InGaO3 (R-3), +1.6% strain applied along the [0001] axis by DFT-PBEsol => a-axis length 5.213 angstrom, c-axis length 14.30 angstrom, density 6.886 g/cc, average nearest-neighbor distance 1.990 angstrom, distance from gallium to the closest atom in its first coordination shell 1.961 angstrom, maximum first-shell bond length around gallium 2.070 angstrom
Nb4AlSiC2 (Pm), under an applied pressure of 20 GPa by DFT-PBE => electronic DOS in a window of about ±0.2 eV centered on the Fermi energy 0.385 states/eV per atom
InGa2Al3N6 (P3m1), under biaxial strain of -0.8% in the (11-20) plane by DFT-PBEsol => a-axis length 3.184 angstrom, c-axis length 15.52 angstrom, density 5.074 g/cc, average nearest-neighbor distance 1.918 angstrom, distance from nitrogen to the closest atom in its first coordination shell 1.865 angstrom, maximum first-shell bond length around nitrogen 2.164 angstrom
GeSi7 (P-4m2), -3% biaxial (001) strain at constant perpendicular cell length by GFN1-xTB (tight binding) => calculated bandgap 0.15 eV
CuGaO2 (P3m1) by DFT-PBEsol => density 5.792 g/cc, average nearest-neighbor distance 1.898 angstrom, a-axis length 3.179 angstrom, c-axis length 5.415 angstrom, average nearest-neighbor distance at the 4-coordinate Ga site 1.919 angstrom; vs experiment: CuGaO2 (R-3m): density 6.034 g/cm³ (X-ray)
Na4LiBr5 (I4/mmm), -0.5% strain applied along the [001] axis by HSEsol => calculated bandgap 5.12 eV
InGaN2 (Pmc2_1), -0.75% strain applied along the [010] axis by GFN1-xTB (tight binding) => softest optical mode frequency at q = 0 (negative if unstable) 68.87 cm-1
AlP (P-6m2) by SCAN => volume 16.5 Å^3/atom
TiMoTe4 (P-6m2), under biaxial strain of +2.4% in the (0001) plane by rVV10 => volume 28.5 Å^3/atom
B1 SiC by DFT (LDA) => volume 8.1 Å^3/atom; vs experiment: SiC (R3m): volume 10.35 Å³/atom (diffraction)
MoGe (P2_13) by DFT-PBEsol => density 9.271 g/cc, average nearest-neighbor distance 2.484 angstrom, a-axis length 4.943 angstrom, average nearest-neighbor distance at the 13-coordinate Mo site 2.828 angstrom
Ba2Mn2Sb2O (P6_3/mmc), under biaxial strain of +1% in the (0001) plane by AM05 => electronic DOS in a window of about ±0.4 eV centered on the Fermi energy 0.467 states/eV per atom, spin polarization near E_F -47.91 %, maximum site-projected spin moment 4.200 μ_B
MgMnPCl (R3m) by DFT-r2SCAN (remark: not the ground state) => magnetic moment per atom 1.22 Bohr magnetons per atom
Cd3SSeTe (P3m1) by PET-OMAD-S (machine-learned potential) => K_0 49 GPa
SbNbO4 (P21/c) by DFT-PBEsol => ΔE (vs. Cmmm phase) -154.2 meV per atom
WMoTa2S8 (P3m1), under an applied pressure of 1 GPa by rev-vdW-DF2 (remark: doubtful) => electronic DOS in a window of about ±0.4 eV centered on the Fermi energy 0.316 states/eV per atom
argutite (GeO2), under an applied pressure of 5 GPa by rigid-ion Morse (force field) (remark: without LO-TO splitting) => highest phonon wavenumber at q = 0 (without LO–TO splitting) 998 cm-1; vs experiment: GeO2 (rutile-type, P42/mnm) at ambient pressure: highest zone-centre phonon 873 cm⁻¹ (300 K, micro-Raman spectroscopy)
InGa2P3 (P3m1), under biaxial strain of -1.2% in the (11-20) plane by PET-OMAD-S (machine-learned potential) => volume 21.5 Å^3/atom
RuNbTe4, two-dimensional structure by DFT-PBE => vacuum work function 4.22 eV
Ti2CuAl3 (Cm), +1.5% biaxial strain in the (010) plane by DFT-r2SCAN => electronic DOS in a window of about ±0.2 eV centered on the Fermi energy 0.694 states/eV per atom, strain energy per atom 3.497 meV per atom, average in-plane stress (σ_xx + σ_yy)/2 (tensile > 0) 2.401 GPa
Al4P3As (Amm2) by PET-OMAD-S (machine-learned potential) => θ_D^el 463.5 K
Cd3In (Immm), +0.8% strain applied along the [100] axis by DFT-PBEsol => electronic DOS in a window of about ±0.2 eV centered on the Fermi energy 0.324 states/eV per atom, average band velocity magnitude at E_F 12.24 10⁵ m/s, uniaxial stress σ (positive in tension) 0.838 GPa
Pb4SnSe5 (R-3m), under biaxial strain of +0.5% in the (0001) plane by GFN1-xTB (tight binding) => volume 25.3 Å^3/atom
B1 GeC by DFT (LDA) (remark: doubtful: it includes the strain energy of another functional's geometry) => ΔE (vs. P63mc phase) 808.8 meV per atom